Computed values

Formula; Symmetry; Case; Theory; Calculated energy gap [eV]; experiment
tetragonal SiO2; I41/amd; -; PBE+D3(BJ); 6.14; SiO2 (hexagonal, P3121): band gap = 8.9 eV (direct)
tetragonal HfZrO4; P-4m2; -; SCAN; 4.86; -
orthorhombic GeS; Pnma; -; rev-vdW-DF2; 1.08; band gap = 1.59 eV (single crystal, room-temperature absorption)
BeLa2Sb2S; P-6m2; -; LDA; 0.18; -
In5GaAs6; Pm; +0.75% biaxial strain in the (010) plane; PBEsol; 0.00; -
BiPO4; Cmcm; +2.25% biaxial strain in the (010) plane, other dimensions held; PBEsol; 3.75; unstrained BiPO4 (P21/c): band gap = 3.87 eV (powder, diffuse reflectance)
KLiBi2O6; R32; -; HSE06@PBE; 0.89; -
AlTaO4; P2/c; -; HSEsol; 5.16; -
KMg7; P-6m2; -; r2SCAN; 0.00; -
tetragonal LuNbO4; P-4m2; -; HSE06@PBE; 3.94; -
trigonal Ga3P2As; P3m1; at 6 GPa; GW (G₀W₀@PBE); 1.76; -
trigonal Cu2InAlO4; P-3m1; -; HSE06; 1.93; -